{"formula": "Ba2CoO2S2Zn", "sg": "P3m1", "case": "lattice fixed to that of Sr2CoZnO2S2", "xc": "PBEsol", "highest spin moment of any atom [μB]": 2.215}
{"formula": "Co10Cu2MoW3", "sg": "P4/mmm", "case": "P = 2.5 GPa", "xc": "r2SCAN", "remark": "doubtful: a reported test of magnetic order or of stability may not show what is said of it", "highest spin moment of any atom [μB]": 1.656}
{"formula": "CuO7S2", "sg": "P-1", "xc": "AM05", "remark": "doubtful: a missing or small moment may come from starting with too little spin, or none", "highest spin moment of any atom [μB]": 0.000}
{"formula": "F2MnS6", "sg": "C2/m", "case": "antiferromagnetic order between adjacent (110) planes", "xc": "rev-vdW-DF2", "highest spin moment of any atom [μB]": 4.457, "energy relative to the FM-initialized state [meV per Mn atom]": -1.54}
{"formula": "molybdenum trifluoride", "sg": "Pm-3m", "xc": "AM05", "highest spin moment of any atom [μB]": 2.474, "expt.": "MoF3 (rhombohedral VF3 type, R-3c): ordered moment 3 μB (for Mo, approximate, neutron diffraction)"}
{"formula": "wolframite-type nickel molybdate", "case": "↑↑↓ spin order", "xc": "N12-SX", "highest spin moment of any atom [μB]": 1.654, "relative energy E_rel (ferromagnetic start = 0) [meV per Ni atom]": -12.76, "expt.": "NiMoO4 (C2/m): ordered moment 1.62 μB (for Ni, 1.5 K, neutron powder diffraction)"}
{"formula": "LaNi2S4", "sg": "I41/a", "case": "antiferromagnetic order between adjacent (110) planes", "xc": "HSE06", "highest spin moment of any atom [μB]": 1.131}
{"formula": "Br6OsTl", "sg": "R-3m", "case": "-0.75% uniaxial strain parallel to [11-20]", "xc": "PBEsol", "highest spin moment of any atom [μB]": 1.603, "E_strain [meV per atom]": 0.023, "uniaxial stress σ (positive in tension) [GPa]": -0.024}
{"formula": "alpha-oxygen (O)", "case": "P = 3 GPa", "xc": "vdW-DF-cx", "highest spin moment of any atom [μB]": 0.808}
{"formula": "LaMnO6Sb", "sg": "P312", "case": "biaxial ε∥ = +2%, (0001) plane", "xc": "r2SCAN+rVV10", "highest spin moment of any atom [μB]": 2.670, "orbital moment m_orb of the most strongly magnetic element [μB]": -0.019, "E_strain [meV per atom]": 9.512, "direction-averaged in-plane stress σip (positive for tension) [GPa]": 5.757}
{"formula": "Mg2MnTeO6", "sg": "P1", "case": "spins 120° spiral", "xc": "optB86b-vdW+U", "highest spin moment of any atom [μB]": 4.612}
{"formula": "As2MnMo", "sg": "Pmn21", "case": "moments aligned in the same direction", "xc": "PBEsol", "highest spin moment of any atom [μB]": 2.618, "average DOS within approximately ±0.4 eV of the Fermi level [states/eV per atom]": 0.533, "electron spin polarization in an energy window around EF [%]": -7.46}
{"formula": "Ca2MnS3", "sg": "C2/m", "case": "P = 6 GPa", "xc": "PBEsol", "highest spin moment of any atom [μB]": 4.099}
{"formula": "VPd5Te", "sg": "P4/mmm", "case": "+1.5% uniaxial strain along [001], other dimensions held", "xc": "HSE06", "highest spin moment of any atom [μB]": 1.945}
{"formula": "PbSb2O6-type nickel antimonate", "xc": "PBEsol+SOC", "highest spin moment of any atom [μB]": 1.604, "max. abs. orbital moment on a single atom [μB]": 0.160, "expt.": "NiSb2O6 (P42/mnm): ordered moment 1.6 μB (for Ni, 1.5 K, neutron powder diffraction)"}
{"formula": "BaMnAs2", "sg": "I4/mmm", "case": "at 1.5 GPa", "xc": "HSE06", "highest spin moment of any atom [μB]": 3.913}
{"formula": "rhodochrosite (MnCO3)", "sg": "R-3c", "case": "+2% uniaxial strain along [0001], other dimensions held", "xc": "PBEsol", "highest spin moment of any atom [μB]": 4.462, "E_strain [meV per atom]": 1.352, "uniaxial stress σ (positive in tension) [GPa]": 2.431, "expt.": "unstrained MnCO3 (calcite, R-3c): ordered moment 5 μB (for Mn)"}
{"formula": "Cl6GaInMn", "sg": "P312", "case": "antiferromagnetic order between adjacent (0001) planes", "xc": "PBEsol", "highest spin moment of any atom [μB]": 4.277, "energy relative to the FM-initialized state [meV per Mn atom]": -1.20}
{"formula": "FeInNa2O4", "sg": "P2/m", "xc": "HSE06", "highest spin moment of any atom [μB]": 4.214}
{"formula": "BaMnO6SrZr", "sg": "F-43m", "case": "magnetic moments in a 120° spiral", "xc": "LDA", "highest spin moment of any atom [μB]": 2.298, "energy relative to the ferromagnetically initialized state [meV per Mn atom]": -44.71}
{"formula": "MgNiO6Sn2", "sg": "R3", "case": "antiferromagnetic order between adjacent (0001) planes", "xc": "PBEsol", "highest spin moment of any atom [μB]": 1.560, "total energy relative to the FM-initialised calculation [meV per Ni atom]": -6.11}
{"formula": "CsFeI3", "sg": "P63/mmc", "case": "magnetic ordering: ferromagnetic", "xc": "HISS", "highest spin moment of any atom [μB]": 3.738}
{"formula": "O12ReU3", "sg": "Im-3m", "xc": "HSE06", "highest spin moment of any atom [μB]": 0.250}
{"formula": "GaLa2NiO6", "sg": "C2/m", "case": "antiferromagnetic order between adjacent (110) planes", "xc": "r2SCAN", "highest spin moment of any atom [μB]": 0.886, "total energy relative to the FM-initialised calculation [meV per Ni atom]": 8.83}